DFT results

Formula & Symmetry & Case & measured & Theory & Remark & Result \\
\hline
tetragonal Pt14CoMo & P4/mmm & - & - & PBEsol & - & electronic DOS in a window of about ±0.4 eV centered on the Fermi energy 1.207 states/eV per atom; spin polarization P close to the Fermi level -10.13 %; highest spin magnetic moment among all atomic sites 2.079 Bohr magnetons \\
CuTiGe & P63mc & (11-20) surface, 6.1 Å film & - & PBEsol & - & theoretical Eg 0.00 eV \\
orthorhombic Al8Ir4CuFe & Pmmm & - & - & OFR2 & doubtful: it includes the strain energy of another functional's geometry & formation enthalpy -0.63 eV per atom \\
AgNCO & P21/m & Ca substituting for Ag, 1 in 8 & - & rVV10 & - & unit cell dimension a 3.360 Å; b 6.373 Å; c 5.877 Å; average distance from the dopant site to its 2 nearest neighbors 2.338 Å; atomic volume change ΔΩ/Ω0 1.869 % \\
CoCu5Pd3 & Imm2 & - & - & PBEsol & - & electronic DOS in a window of about ±0.4 eV centered on the Fermi energy 0.782 states/eV per atom; spin polarization P close to the Fermi level -55.10 %; highest spin magnetic moment among all atomic sites 1.752 Bohr magnetons; energy of mixing ΔE_mix (reference states: CoPd8 and CoCu8, both in space group I4/mmm) -55.83 meV/atom \\
SrIrCoB2 & I-4m2 & (100) surface, 3.7 Å film & - & r2SCAN+rVV10 & doubtful & electronic DOS in a window of about ±0.2 eV centered on the Fermi energy 0.512 states/eV per atom \\
tetragonal Al2Ni3Ta & P4/mmm & - & - & N12 & - & volume per atom 12.3 Å^3/atom \\
trigonal Al2PAs & P3m1 & zinc-for-aluminum substitution (Zn_Al) (site 5 of 8), 1 in 32 & - & HSE06 & - & theoretical largest spacing between adjacent energy levels near the Fermi level 2.249 eV; theoretical electronic gap between occupied and empty levels 0.000 eV \\
wurtzite indium monophosphide & - & iridium-for-indium substitution (Ir_In), 1 in 18 & InP (P63mc): band gap 1.42 eV (nanostructure, 300 K, photoluminescence) & revPBE0 & doubtful & theoretical largest spacing between adjacent energy levels near the Fermi level 0.719 eV; theoretical electronic gap between occupied and empty levels 0.719 eV; total spin magnetic moment of the cell 0.000 Bohr magnetons; highest spin magnetic moment among all atomic sites 0.009 Bohr magnetons \\
tetragonal AlCo2U2 & P4/mbm & (100) facet, 7.0 Å film & - & LDA & doubtful: it includes the strain energy of another functional's geometry & surface energy σ 2.50 J m-2 \\
monoclinic ZrHf3S4Se4 & P2/m & neutral missing selenium atom (v_Se) (next to 1 Hf and 2 Zr), 24-atom cell & - & r2SCAN+D3(BJ) & doubtful: the moment doesn't fit the electron count, so bands are partly filled on this k-mesh & total spin magnetic moment of the cell 1.768 Bohr magnetons; highest spin magnetic moment among all atomic sites 0.264 Bohr magnetons \\
Ca2Cu3 & P-3m1 & - & - & vdW-DF-cx & - & bulk modulus K 43 GPa \\